First-principles data

* TiGeSi [Fdd2]: DFT-PBE electronic density of states near the Fermi level (within about 0.2 eV) 0.364 states/eV per atom
* LiGaSe2, (11-20) film, about 8 Å thick (on the ordered crystal's own axes), with Te for the outermost Se: DFT-HSE06 computed direct band gap 2.129 eV
* PbFCl-type PrOCl: RPBE+D3(BJ) largest on-site spin moment 2.207 μB
* ordered GaSe0.75S0.25 [P3m1, No. 156], V_S⁰ center, 32-atom supercell, referenced to the pure elements: DFT (LDA) (remark: doubtful: it includes the strain energy of another functional's geometry) defect formation energy 3.65 eV
* B1 HfC(110) slab, 4.8 Å thick: DFT-PBE computed band-gap energy 0.00 eV
* Rb4B4Se5S7 [P1]: DFT (LDA) mixing enthalpy with respect to P21/c RbBSe3 and P21/c RbBS3 -7.999 meV per atom
* Fe2CoNi(110) slab [P4/mmm, No. 123], 4.1 Å thick: DFT-r2SCAN total magnetic moment per atom 2.12 μB per atom
* TaIn [Pm-3m]: PET-MAD-S 1.6 (machine-learned potential) mixing energy relative to Ta and In in the Im-3m structure 431.6 meV per atom
* pyrite-type OsS2 [Pa-3], (001) surface, 11.3 Å film: PW91 ionisation energy 4.98 eV
* alpha-CuV2O6(100) slab, 6.7 Å thick: vdW-DF-C09 (remark: doubtful: it includes the strain energy of another functional's geometry) E_surf 0.79 J m⁻²
* MgO [Fm-3m], (001) surface, 12.6 Å film: PBE+D3(BJ) E_surf 1.38 J m⁻² [lab value: surface energy = 1.2 J/m² ((001) face, extrapolated to 0 K)]
* NaAlSi [P4/nmm, No. 129], H_i⁰ center, calculated in a cell of 24 atoms: DFT-PBEsol (remark: doubtful: the average over energy may be far from the value at the Fermi level itself, and can even change the other way) electronic density of states near the Fermi level (within about 0.4 eV) 0.175 states/eV per atom
* Ti4TaSiGe6 [P2, No. 3]: PET-OMat-S (machine-learned potential) atomic volume 16.1 Å³ per atom
* TiPtNiAl3(010) slab [Amm2, No. 38], 5.8 Å thick: DFT-PBEsol mean NN distance 2.582 Å, film thickness (nucleus to nucleus) 4.147 Å, shortest nearest-neighbor distance 2.459 Å
* ordered Mg0.5Zn0.5Se [R3m, No. 160], Mg_Zn⁰ center, 28-atom supercell, referenced to the pure elements: PET-OMat-S (machine-learned potential) defect formation energy -1.12 eV
* Mg2TiSiO6 [Cm]: DFT-HSE06 computed largest eigenvalue gap in the neighborhood of the Fermi level 3.746 eV, computed occupied-unoccupied gap 3.746 eV
* Ge-I, P_Ge center, 1 of 32 replaced: GFN1-xTB (tight binding) electronic density of states near the Fermi level (within about 0.4 eV) 0.140 states/eV per atom
* fluorite-type CoSi2 [Fm-3m], (111) surface, 9.2 Å film: DFT (LDA) electronic density of states near the Fermi level (within about 0.2 eV) 0.661 states/eV per atom
* marcasite FeTe2(010) slab, 18.8 Å thick: DFT (LDA) (remark: doubtful) electronic density of states near the Fermi level (within about 0.2 eV) 0.668 states/eV per atom
* ordered Cd0.5Zn0.5S(11-20) slab [P3m1, No. 156], 5.9 Å thick: DFT-PBEsol ionisation energy 6.13 eV
* WSSe [P-3m1, No. 164], nanosheet, 2L: DFT-PBEsol computed direct band gap 1.827 eV [lab value: WSSe (alloy, P63/mmc): optical gap = 1.77 eV (1 layer, micro-photoluminescence peak)]
* rock-salt ZrN(001) slab [Fm-3m, No. 225], 6.8 Å thick: WC electronic density of states near the Fermi level (within about 0.2 eV) 0.304 states/eV per atom
* VPtNi [Imm2], (010) surface, 9.1 Å film: MACE-MPA-0 (machine-learned potential) E_surf 2.56 J m⁻²
* AuPS4(100) slab [I-4, No. 82], 6.6 Å thick: DFT-PBE EA 5.12 eV
* BaAg2TiS4 [I222, No. 23]: rev-vdW-DF2 effective mass of electrons 0.50 m0
* Ruddlesden-Popper Ba2ZrO4 [I4/mmm]: HSE06@PBE computed band-gap energy 4.99 eV
* ordered WTe1.25Se0.75, nanosheet: DFT-r2SCAN (remark: doubtful) electron work function 4.68 eV
* Ni2SbTe2 [P63/mmc], (11-20) surface, 5.8 Å film: DFT-PBE electron work function 4.81 eV
* ordered Ga0.5Al0.5N [P3m1, No. 156], Si_Al center (site 3 of 3), 16.7% Si substitution: DFT-HSE06 (remark: doubtful) computed largest eigenvalue gap in the neighborhood of the Fermi level 2.094 eV, cell spin magnetic moment 0.487 μB, largest on-site spin moment 0.114 μB
* CoNiSi4 [C2/m]: GFN1-xTB (tight binding) atomic volume 14.2 Å³ per atom
* ordered InSb0.5As0.25P0.25 [P-42m, No. 111]: PET-OMat-S (machine-learned potential) enthalpy of formation -0.14 eV per atom
* ordered Na0.5Li0.5Ta0.5Nb0.5O3 [R3, No. 146]: DFT-PBEsol effective mass of electrons 1.15 m0